[r2SCAN+rVV10] SrO (space group Pm-3m): heat of formation = -2.68 eV atom⁻¹; vs experiment: SrO (Fm-3m): formation enthalpy -592 kJ/mol, or -3.068 eV/atom (298 K, Kubaschewski thermochemical tables)